First-principles data

Within PBEsol, antifluorite Mg2Ge [Fm-3m] (at 4.5 GPa) is found to have a calculated band gap of 0.00 eV. Experimentally, Mg2Ge (antifluorite, Fm-3m) at ambient pressure has a band gap of 0.54 eV (298 K, indirect).
Within GW (G₀W₀@PBE), rock-salt NaBr [Fm-3m] is found to have a calculated band gap of 6.82 eV. When it is measured, the band gap is 7.5 eV (NaCl structure).
cubic antiperovskite K3OI (at 2 GPa) was studied in r²SCAN, where its calculated band gap equals 1.82 eV.
TiHfCN [P4/mmm] was studied in AM05, where its calculated band gap equals 0.00 eV.
Within GW (G₀W₀@PBEsol), zinc-blende CdSe (at 1.5 GPa) is found to have a calculated band gap of 1.28 eV. Experiment gives CdSe (zincblende, F-43m) at ambient pressure a band gap of 1.67 eV.
Within HSE06@PBE, rock-salt RbBr [Fm-3m] is found to have a calculated band gap of 5.47 eV. In experiments on it, the band gap is 7.2 eV (NaCl structure).
Within GFN1-xTB (tight binding), monoclinic B2NP [No. 8] (-0.75% [010] uniaxial strain) is found to have a calculated band gap of 0.00 eV.
trigonal HfZr2N3 (hafnium zirconium nitride) [No. 164] was studied in WC, where its calculated band gap equals 0.00 eV.
smithsonite (ZnCO3) [No. 167] was studied in PBEsol, where its calculated band gap equals 3.61 eV.
Within r²SCAN, antifluorite Na2Se [Fm-3m] is found to have a calculated band gap of 2.64 eV.
Within PBE, cubic intermetallic NbMo [No. 221] ((1,1) superlattice) is found to have a calculated band gap of 0.00 eV.
α-quartz SiO2 [No. 152] (under biaxial strain of +2% in the (0001) plane, other dimensions fixed) was studied in HSE06@PBE, where its calculated band gap equals 7.56 eV. Experimentally, unstrained SiO2 (P3221) has an optical gap of 9.65 eV (low-loss EELS onset).
Within HSE06, half-Heusler ScNiSb [F-43m] is found to have a calculated band gap of 0.43 eV. Experiment gives it a band gap of 0.38 eV (Arrhenius fit of resistivity).
Within PBEsol+SOC, cubic intermetallic PtK2 [No. 225] is found to have a calculated band gap of 1.01 eV.
cubic Ga3AlP4 (gallium aluminum phosphide) [No. 215] (lattice fixed to that of Ga3AlAs4) was studied in HSE06@PBE, where its calculated band gap equals 1.94 eV.
Within PBE0@PBE, B1 KCl is found to have a calculated band gap of 7.33 eV. Measurements on KCl (Fm-3m) find a band gap of 8.69 eV (ambient conditions).
Within PBE, cubic NiSi2 (nickel silicide) [No. 225] (-0.75% [001] uniaxial strain) is found to have a calculated band gap of 0.00 eV.
Within GW (G₀W₀@PBE), CaMg2N2 [P-3m1] is found to have a calculated band gap of 3.18 eV. In the lab, it shows a band gap of 3.2 eV (trigonal P-3m1, powder, 300 K, diffuse reflectance).
Within LDA, rhombohedral ScGaN2 (scandium gallium nitride) [No. 166] is found to have a calculated band gap of 1.35 eV.
half-Heusler NbFeBi was studied in GW (G₀W₀@PBE), where its calculated band gap equals 0.44 eV.
cubic Zn4S3Se [No. 215] was studied in PBE+D3, where its calculated band gap equals 1.87 eV.
antifluorite Li2Se was studied in GW (G₀W₀@LDA), where its calculated band gap equals 4.40 eV.
Within HSE06@PBE, monoclinic YTaSe4 (yttrium tantalum selenide) [No. 13] is found to have a calculated band gap of 1.36 eV.
Within HSE06, löllingite (FeAs2) is found to have a calculated band gap of 1.28 eV. Measurements on FeAs2 (Pnnm) find a band gap of 0.2 eV (marcasite, single crystal, electrical resistivity).